Computed values

P2O5 (P321) (temperature: 300, grain: 20) was studied in r2SCAN, where its phonon thermal conductivity κ_ph in the direction where it is highest, from the Boltzmann equation with r2SCAN at 300 K equals 19.38 W m⁻¹ K⁻¹, its isotropic average of the lattice thermal conductivity tensor at 300 K without isotopic disorder (phonon Boltzmann equation, r2SCAN meta-GGA) equals 17.75 W m⁻¹ K⁻¹, its four-phonon (4ph) share of scattering among the phonons responsible for heat transport at 300 K from the Peierls–Boltzmann equation in r2SCAN equals 8.4 %, its MFP below which phonons contribute 50% of κ_lat at 300 K (r²SCAN, BTE) equals 64.7 nm, its r2SCAN-BTE κ_l ∥ a at 300 K equals 19.38 W m⁻¹ K⁻¹ and its b-axis κ_l at T = 300 K obtained by solving the BTE with the r²SCAN functional equals 19.38 W m⁻¹ K⁻¹.

Within r2SCAN, KTaO3 (Pm-3m) (temperature: 300, grain: 20) is found to have a phonon thermal conductivity κ_ph in the direction where it is highest, from the Boltzmann equation with r2SCAN at 300 K of 9.92 W m⁻¹ K⁻¹, an isotropic average of the lattice thermal conductivity tensor at 300 K without isotopic disorder (phonon Boltzmann equation, r2SCAN meta-GGA) of 9.97 W m⁻¹ K⁻¹, a four-phonon (4ph) share of scattering among the phonons responsible for heat transport at 300 K from the Peierls–Boltzmann equation in r2SCAN of 26.0 %, a MFP below which phonons contribute 50% of κ_lat at 300 K (r²SCAN, BTE) of 6.0 nm, a r2SCAN-BTE κ_l ∥ a at 300 K of 9.92 W m⁻¹ K⁻¹ and a b-axis κ_l at T = 300 K obtained by solving the BTE with the r²SCAN functional of 9.92 W m⁻¹ K⁻¹. As measured, KTaO3 (Pm-3m) has a thermal conductivity of 13.4 W/(m K) (300 K, 3-omega).

Within r2SCAN+rVV10, CuHg2CdGaTe5 (C2221) (temperature: 300) is found to have a phonon thermal conductivity κ_ph in the direction where it is highest, from the Boltzmann equation with r2SCAN at 300 K of 0.91 W m⁻¹ K⁻¹, an isotropic average of the lattice thermal conductivity tensor at 300 K without isotopic disorder (phonon Boltzmann equation, r2SCAN meta-GGA) of 0.75 W m⁻¹ K⁻¹, a 4ph share of heat-carrying phonon scattering at T = 300 K in vdW-corrected r2SCAN of 30 %, a MFP below which phonons contribute 50% of κ_lat at 300 K (r²SCAN, BTE) of 8.0 nm, a r2SCAN-BTE κ_l ∥ a at 300 K of 0.83 W m⁻¹ K⁻¹ and a b-axis κ_l at T = 300 K obtained by solving the BTE with the r²SCAN functional of 0.51 W m⁻¹ K⁻¹.

AuSi3C4As (P3m1) (temperature: 300) was studied in r2SCAN, where its phonon thermal conductivity κ_ph in the direction where it is highest, from the Boltzmann equation with r2SCAN at 300 K equals 149.49 W m⁻¹ K⁻¹, its isotropic average of the lattice thermal conductivity tensor at 300 K without isotopic disorder (phonon Boltzmann equation, r2SCAN meta-GGA) equals 122.54 W m⁻¹ K⁻¹, its four-phonon (4ph) share of scattering among the phonons responsible for heat transport at 300 K from the Peierls–Boltzmann equation in r2SCAN equals 9.6 %, its MFP below which phonons contribute 50% of κ_lat at 300 K (r²SCAN, BTE) equals 169.5 nm, its r2SCAN-BTE κ_l ∥ a at 300 K equals 149.49 W m⁻¹ K⁻¹ and its b-axis κ_l at T = 300 K obtained by solving the BTE with the r²SCAN functional equals 149.49 W m⁻¹ K⁻¹.

Within r2SCAN+rVV10, CdAs2 (I4122) (temperature: 300) is found to have a phonon thermal conductivity κ_ph in the direction where it is highest, from the Boltzmann equation with r2SCAN at 300 K of 5.26 W m⁻¹ K⁻¹, an isotropic average of the lattice thermal conductivity tensor at 300 K without isotopic disorder (phonon Boltzmann equation, r2SCAN meta-GGA) of 3.56 W m⁻¹ K⁻¹, a four-phonon (4ph) share of scattering among the phonons responsible for heat transport at 300 K from the Peierls–Boltzmann equation in r2SCAN of 12.1 %, a MFP below which phonons contribute 50% of κ_lat at 300 K (r²SCAN, BTE) of 53.5 nm, a r2SCAN-BTE κ_l ∥ a at 300 K of 2.67 W m⁻¹ K⁻¹ and a b-axis κ_l at T = 300 K obtained by solving the BTE with the r²SCAN functional of 2.67 W m⁻¹ K⁻¹.

Within r2SCAN+rVV10, HgS (C2/c) (temperature: 300) is found to have a phonon thermal conductivity κ_ph in the direction where it is highest, from the Boltzmann equation with r2SCAN at 300 K of 2.67 W m⁻¹ K⁻¹, an isotropic average of the lattice thermal conductivity tensor at 300 K without isotopic disorder (phonon Boltzmann equation, r2SCAN meta-GGA) of 1.45 W m⁻¹ K⁻¹, a four-phonon (4ph) share of scattering among the phonons responsible for heat transport at 300 K from the Peierls–Boltzmann equation in r2SCAN of 33.3 %, a MFP below which phonons contribute 50% of κ_lat at 300 K (r²SCAN, BTE) of 4.8 nm, a r2SCAN-BTE κ_l ∥ a at 300 K of 1.08 W m⁻¹ K⁻¹ and a b-axis κ_l at T = 300 K obtained by solving the BTE with the r²SCAN functional of 0.94 W m⁻¹ K⁻¹.

Within r2SCAN, Tl2LuSc5Te10 (C2/m) is found to have a phonon thermal conductivity κ_ph in the direction where it is highest, from the Boltzmann equation with r2SCAN at 300 K of 0.63 W m⁻¹ K⁻¹.

Within r2SCAN, rutile HfO2 (P42/mnm) (temperature: 300) is found to have a phonon thermal conductivity κ_ph in the direction where it is highest, from the Boltzmann equation with r2SCAN at 300 K of 34.50 W m⁻¹ K⁻¹, an isotropic average of the lattice thermal conductivity tensor at 300 K without isotopic disorder (phonon Boltzmann equation, r2SCAN meta-GGA) of 26.61 W m⁻¹ K⁻¹, a four-phonon (4ph) share of scattering among the phonons responsible for heat transport at 300 K from the Peierls–Boltzmann equation in r2SCAN of 5.1 %, a MFP below which phonons contribute 50% of κ_lat at 300 K (r²SCAN, BTE) of 55.5 nm, a r2SCAN-BTE κ_l ∥ a at 300 K of 22.44 W m⁻¹ K⁻¹ and a b-axis κ_l at T = 300 K obtained by solving the BTE with the r²SCAN functional of 22.44 W m⁻¹ K⁻¹. In experiments on HfO2 (phase not stated), the thermal conductivity is 1.73 W/(m K) (ceramic, density 9.0 g/cm3).

tetragonal RbTaO3 (temperature: 300) was studied in r2SCAN, where its phonon thermal conductivity κ_ph in the direction where it is highest, from the Boltzmann equation with r2SCAN at 300 K equals 9.09 W m⁻¹ K⁻¹, its isotropic average of the lattice thermal conductivity tensor at 300 K without isotopic disorder (phonon Boltzmann equation, r2SCAN meta-GGA) equals 7.47 W m⁻¹ K⁻¹, its four-phonon (4ph) share of scattering among the phonons responsible for heat transport at 300 K from the Peierls–Boltzmann equation in r2SCAN equals 18.3 %, its MFP below which phonons contribute 50% of κ_lat at 300 K (r²SCAN, BTE) equals 6.3 nm, its r2SCAN-BTE κ_l ∥ a at 300 K equals 9.09 W m⁻¹ K⁻¹ and its b-axis κ_l at T = 300 K obtained by solving the BTE with the r²SCAN functional equals 9.09 W m⁻¹ K⁻¹.

Within r2SCAN, Be2SiO4 (I-42d) (temperature: 300) is found to have a phonon thermal conductivity κ_ph in the direction where it is highest, from the Boltzmann equation with r2SCAN at 300 K of 86.18 W m⁻¹ K⁻¹, an isotropic average of the lattice thermal conductivity tensor at 300 K without isotopic disorder (phonon Boltzmann equation, r2SCAN meta-GGA) of 86.74 W m⁻¹ K⁻¹, a four-phonon (4ph) share of scattering among the phonons responsible for heat transport at 300 K from the Peierls–Boltzmann equation in r2SCAN of 2.0 %, a MFP below which phonons contribute 50% of κ_lat at 300 K (r²SCAN, BTE) of 124.4 nm, a r2SCAN-BTE κ_l ∥ a at 300 K of 86.18 W m⁻¹ K⁻¹ and a b-axis κ_l at T = 300 K obtained by solving the BTE with the r²SCAN functional of 86.18 W m⁻¹ K⁻¹.

Within r2SCAN, Pa2O5 (R-3m) (temperature: 300) is found to have a phonon thermal conductivity κ_ph in the direction where it is highest, from the Boltzmann equation with r2SCAN at 300 K of 7.90 W m⁻¹ K⁻¹, an isotropic average of the lattice thermal conductivity tensor at 300 K without isotopic disorder (phonon Boltzmann equation, r2SCAN meta-GGA) of 7.58 W m⁻¹ K⁻¹, a four-phonon (4ph) share of scattering among the phonons responsible for heat transport at 300 K from the Peierls–Boltzmann equation in r2SCAN of 4.9 %, a MFP below which phonons contribute 50% of κ_lat at 300 K (r²SCAN, BTE) of 17.7 nm, a r2SCAN-BTE κ_l ∥ a at 300 K of 7.90 W m⁻¹ K⁻¹ and a b-axis κ_l at T = 300 K obtained by solving the BTE with the r²SCAN functional of 7.90 W m⁻¹ K⁻¹.

Al11O15N (P1) was studied in r2SCAN, where its phonon thermal conductivity κ_ph in the direction where it is highest, from the Boltzmann equation with r2SCAN at 300 K equals 30.17 W m⁻¹ K⁻¹.

Within r2SCAN, wurtzite BeO (P63mc) (temperature: 300, grain: 20) is found to have a phonon thermal conductivity κ_ph in the direction where it is highest, from the Boltzmann equation with r2SCAN at 300 K of 380.71 W m⁻¹ K⁻¹, an isotropic average of the lattice thermal conductivity tensor at 300 K without isotopic disorder (phonon Boltzmann equation, r2SCAN meta-GGA) of 386.50 W m⁻¹ K⁻¹, a four-phonon (4ph) share of scattering among the phonons responsible for heat transport at 300 K from the Peierls–Boltzmann equation in r2SCAN of 5.1 %, a MFP below which phonons contribute 50% of κ_lat at 300 K (r²SCAN, BTE) of 103.2 nm, a r2SCAN-BTE κ_l ∥ a at 300 K of 380.71 W m⁻¹ K⁻¹ and a b-axis κ_l at T = 300 K obtained by solving the BTE with the r²SCAN functional of 380.71 W m⁻¹ K⁻¹. Measurements on it find a thermal conductivity of 370 W/(m K) (bromellite, in the basal plane).

Ge3N4 (P31c) (temperature: 300) was studied in r2SCAN, where its phonon thermal conductivity κ_ph in the direction where it is highest, from the Boltzmann equation with r2SCAN at 300 K equals 59.21 W m⁻¹ K⁻¹, its isotropic average of the lattice thermal conductivity tensor at 300 K without isotopic disorder (phonon Boltzmann equation, r2SCAN meta-GGA) equals 49.82 W m⁻¹ K⁻¹, its four-phonon (4ph) share of scattering among the phonons responsible for heat transport at 300 K from the Peierls–Boltzmann equation in r2SCAN equals 2.5 %, its MFP below which phonons contribute 50% of κ_lat at 300 K (r²SCAN, BTE) equals 349.7 nm, its r2SCAN-BTE κ_l ∥ a at 300 K equals 39.06 W m⁻¹ K⁻¹ and its b-axis κ_l at T = 300 K obtained by solving the BTE with the r²SCAN functional equals 39.06 W m⁻¹ K⁻¹.

Within r2SCAN+rVV10, Ga2Te5 (I4/m) (temperature: 300) is found to have a phonon thermal conductivity κ_ph in the direction where it is highest, from the Boltzmann equation with r2SCAN at 300 K of 4.28 W m⁻¹ K⁻¹, an isotropic average of the lattice thermal conductivity tensor at 300 K without isotopic disorder (phonon Boltzmann equation, r2SCAN meta-GGA) of 3.16 W m⁻¹ K⁻¹, a four-phonon (4ph) share of scattering among the phonons responsible for heat transport at 300 K from the Peierls–Boltzmann equation in r2SCAN of 7.4 %, a MFP below which phonons contribute 50% of κ_lat at 300 K (r²SCAN, BTE) of 54.8 nm, a r2SCAN-BTE κ_l ∥ a at 300 K of 2.52 W m⁻¹ K⁻¹ and a b-axis κ_l at T = 300 K obtained by solving the BTE with the r²SCAN functional of 2.52 W m⁻¹ K⁻¹.

Within r2SCAN, Tl2MgNiAl10F36 (P-1) (temperature: 300) (remark: without scattering by spins) is found to have a phonon thermal conductivity κ_ph in the direction where it is highest, from the Boltzmann equation with r2SCAN at 300 K of 3.01 W m⁻¹ K⁻¹, an isotropic average of the lattice thermal conductivity tensor at 300 K without isotopic disorder (phonon Boltzmann equation, r2SCAN meta-GGA) of 2.60 W m⁻¹ K⁻¹, a b-axis κ_l at T = 300 K obtained by solving the BTE with the r²SCAN functional of 2.71 W m⁻¹ K⁻¹ and a lattice thermal conductivity along [001] at 300 K obtained by solving the BTE with r2SCAN force constants of 2.99 W m⁻¹ K⁻¹.